When the manganese gold sulfide MnAuS₂ in R-3m is calculated with r2SCAN meta-GGA, the formation energy per atom is -0.61 eV per atom.
When ordered K₀.₅Na₀.₅GaO₂ in C2 is calculated with HSE06 hybrid DFT, the formation energy per atom is -1.91 eV per atom.
When the gold niobium nitride Au₂Nb₄N₃ in R-3m is calculated with r2SCAN meta-GGA, the formation energy per atom is -0.90 eV per atom.
We ran r2SCAN meta-GGA on B2 AlCo and found that its formation energy per atom is -0.54 eV per atom. As measured, AlCo (Pm-3m) has a formation enthalpy of -110 kJ/mol.
We ran r2SCAN+rVV10 on the copper niobium molybdenum selenide CuNbMo₂Se₆ in Cmc2₁ and found that its formation energy per atom is -0.75 eV per atom.
When full-Heusler TiCo₂Si is calculated with r2SCAN meta-GGA, the formation energy per atom is -0.69 eV per atom. In experiments on TiCo2Si (Fm-3m), the formation enthalpy is -245 kJ/mol (give or take 0.018, at 298 K, by direct synthesis calorimetry).
When Zr₅Pd₆Sn₉ intermetallic in Pnna is calculated with r2SCAN meta-GGA, the formation energy per atom is -0.66 eV per atom.
When the strontium oxide SrO₂ in I4/mmm is calculated with MS2, the formation energy per atom is -2.01 eV per atom. In the lab, it shows a formation enthalpy of -633.4 kJ/mol, or -2.188 eV/atom (298 K).
When BiScB₂O₆ in R-3 is calculated with r2SCANh, the formation energy per atom is -2.64 eV per atom.
When RhSbP in P2₁/c is calculated with r2SCAN+rVV10, the formation energy per atom is -0.63 eV per atom.
We ran r2SCAN+rVV10 on the lithium calcium magnesium nitride LiCaMg₃N₃ in R3m and found that its formation energy per atom is -0.94 eV per atom.
We ran r2SCAN+rVV10 on the mercury beryllium iodide HgBe₃I₆ in R-3 and found that its formation energy per atom is -0.50 eV per atom.
We ran r2SCAN meta-GGA on the cobalt vanadium nitride Co₄VN₅ in I-4 and found that its formation energy per atom is -0.17 eV per atom.
We ran r2SCAN meta-GGA on Zn₃IO₆ in R3 and found that its formation energy per atom is -1.05 eV per atom.
We ran r2SCAN meta-GGA on Al₂Ca₄Sb₂Se₃ in R-3m and found that its formation energy per atom is -1.51 eV per atom.
When Nb₅WOs₂ intermetallic in R-3m is calculated with r2SCAN meta-GGA, the formation energy per atom is -0.26 eV per atom.
When NbO₂Br in P4/n is calculated with r2SCAN meta-GGA, the formation energy per atom is -2.32 eV per atom.
We ran r2SCAN meta-GGA on the uranium hafnium phosphide U₃Hf₄P₈ in R-3m and found that its formation energy per atom is -1.31 eV per atom.
We ran r2SCAN meta-GGA on the lanthanum iron silicide LaFeSi in P4/nmm and found that its formation energy per atom is -0.48 eV per atom.
We ran r2SCAN+rVV10 on InZnY₃CaSe₈ in R3m and found that its formation energy per atom is -1.69 eV per atom.
When MoB4 in P63/mmc is calculated with r2SCAN+rVV10, the formation energy per atom is -0.27 eV per atom.
We ran r2SCAN+rVV10 on C₄H₂B₃N₃ in R3m and found that its formation energy per atom is -0.73 eV per atom.
We ran r2SCAN+rVV10 on the cadmium gallium bromide CdGaBr₃ in Pnma and found that its formation energy per atom is -0.82 eV per atom.
We ran HSE06 hybrid DFT on La₂NH₃ in I-42d and found that its formation energy per atom is -0.94 eV per atom.
When ordered Hg₀.₂₅Cd₀.₇₅ in P6₃/mmc is calculated with r2SCAN+rVV10, the formation energy per atom is 0.00 eV per atom. Measurements on Cd3Hg (phase not stated) find a formation enthalpy of -6.52 kJ/mol.
When ordered Cd₀.₅Zn₀.₅SnN₂ in Pmn2₁ is calculated with r2SCAN+rVV10, the formation energy per atom is -0.04 eV per atom.
When Ga₁₆Cd₁₅GeO₁₆N₁₆ in P1 is calculated with HSE06 hybrid DFT, the formation energy per atom is -0.78 eV per atom.
We ran r2SCAN meta-GGA on the beryllium aluminum phosphide Be₃Al₂P₄ in I-42m and found that its formation energy per atom is -0.45 eV per atom.
We ran r2SCAN meta-GGA on ScTa40Sb8Se8 in C2 and found that its formation energy per atom is -0.29 eV per atom.
When the manganese gallium oxide MnGaO₃ in Ibca is calculated with HSE06 hybrid DFT, the formation energy per atom is -1.92 eV per atom.
When TaSrBaRb₃O₆ in C2 is calculated with r2SCAN meta-GGA, the formation energy per atom is -2.54 eV per atom.
We ran r2SCAN+rVV10 on In₂VO₈As in Amm2 and found that its formation energy per atom is -1.98 eV per atom.